Calculated properties

- WSeCl4 (space group P-1): r2SCAN+D3(BJ) theoretical smallest direct gap 1.632 eV
- orthorhombic HfBa2OS3 (space group Immm): HSE06 (remark: without LO-TO splitting) ω_max(Γ) 361 cm⁻¹
- monoclinic AgSrI2Br (space group C2): HSE06 lowest ω_opt(Γ) (< 0 if imaginary) 19.09 cm⁻¹
- L12 TaIr3 (space group Pm-3m), at 8 GPa: rMS-RPBEl mean atomic volume 14.3 Å³/atom; vs experimental value: TaIr3 (Pm-3m) at ambient pressure: volume 14.67 Å³/atom (diffraction)
- monoclinic NbTaAs4 (space group Cm), +1.5% uniaxial strain parallel to [001]: GAM mean atomic volume 18.1 Å³/atom
- hexagonal CuSr2LiSb2 (space group P-6m2): PET-MAD-S 1.6 (machine-learned potential) B_0 41 GPa
- orthorhombic AgGe (space group Cmcm): LDA (remark: doubtful) mean Fermi velocity ⟨v_F⟩ 8.947 10⁵ m/s
- RaMgPH (space group P3m1): PET-MAD-S 1.6 (machine-learned potential) mean atomic volume 23.6 Å³/atom
- calcite-type CdCO3, at a pressure of 1.5 GPa: GLLB-SC theoretical smallest direct gap 6.027 eV
- hexagonal diamond Si (space group P63/mmc), -1.5% (0001) biaxial strain: r2SCAN (remark: without LO-TO splitting) ω_max(Γ) 528 cm⁻¹; vs experimental value: unstrained Si (4-layer polytype, P63/mmc): highest zone-centre phonon 516 cm⁻¹ (powder, Raman at room temperature)
- tetragonal Ta3Si (space group I4/mmm): HSE06 (remark: doubtful) mean Fermi velocity ⟨v_F⟩ 4.085 10⁵ m/s
- tetragonal NbKO3 (space group P4mm), ε = -4.5% along [001], all other strain components zero: HSE06 largest O–ligand distance in the first coordination shell 1.977 Å
- rhombohedral HgRuSrH6 (space group R3m): r2SCAN+D3(BJ)+SOC theoretical electronic band gap 2.38 eV
- tetragonal Sc2InYTe2 (space group P4mm): HSE06 density of states N(E) averaged over approximately E_F ± 0.4 eV 0.638 states/eV per atom
- L12 Al3Ti (space group Pm-3m), -0.5% (001) biaxial strain: LDA density of states N(E) averaged over approximately E_F ± 0.2 eV 0.594 states/eV per atom, mean Fermi velocity ⟨v_F⟩ 5.169 10⁵ m/s
- orthorhombic PF3 (space group Ama2): HSE06+D3 (remark: without LO-TO splitting) ω_max(Γ) 859 cm⁻¹
- monoclinic Ge3Si6C (space group Cm), +3% uniaxial strain parallel to [001]: GFN1-xTB (tight binding) mean atomic volume 20.8 Å³/atom
- monoclinic In4SSe (space group C2/m), -1% (001) biaxial strain: AM05 density of states N(E) averaged over approximately E_F ± 0.2 eV 0.296 states/eV per atom
- hexagonal KIBr2 (space group P63/mmc): DD-RSH-CAM theoretical smallest direct gap 4.517 eV
- D03 WTa3: PBEsol ρ(300 K) 9.0 μΩ·cm
- tetragonal NaRbBr2 (space group P4/nmm): HSE06 mean atomic volume 37.8 Å³/atom
- triclinic Al4SeS3H4 (space group P1): rVV10 B_0 19 GPa
- TiMo3 (space group Immm): r2SCAN density of states N(E) averaged over approximately E_F ± 0.2 eV 0.622 states/eV per atom, mean Fermi velocity ⟨v_F⟩ 5.152 10⁵ m/s
- monoclinic SnGe3SeS2Te (space group Pm): LDA harmonic mean of the directional hole effective masses 0.623 mₑ
- tetragonal MnPtCaSi2 (space group I-4m2): PBEsol (remark: without LO-TO splitting) ω_max(Γ) 377 cm⁻¹
- orthorhombic Ga2In2AsSb3 (space group Pmm2), -2% (100) biaxial strain: SevenNet-0 (machine-learned potential) mean atomic volume 30.9 Å³/atom
- monoclinic Ag2SCl6 (space group C2/m): HSE06 ΔE_f -0.24 eV atom⁻¹
- trigonal Sn2In7 (space group P-31m), +1.6% (11-20) biaxial strain: PBEsol lowest ω_opt(Γ) (< 0 if imaginary) 28.74 cm⁻¹
- tetragonal Ga3Fe4 (space group I4/mmm): LDA (remark: doubtful: it includes the strain energy of another functional's geometry) ΔE_f -0.06 eV atom⁻¹
- tetragonal Nb4Si3GeSe4 (space group I-42m): LDA (remark: doubtful: it includes the strain energy of another functional's geometry) ΔE_f -0.68 eV atom⁻¹
- trigonal Zn2NaRbSb2 (space group P-3m1): GAM theoretical electronic band gap 0.30 eV
- tetragonal Na2RbKS2 (space group P4mm): WC second-order elastic constant C13 18.90 GPa, second-order elastic constant C33 40.06 GPa, second-order elastic constant C44 11.18 GPa, polycrystalline Poisson's ratio ν (Hill average) 0.277, polycrystalline P-wave velocity 4.146 km s⁻¹, transverse sound velocity v_t of the polycrystalline aggregate 2.301 km s⁻¹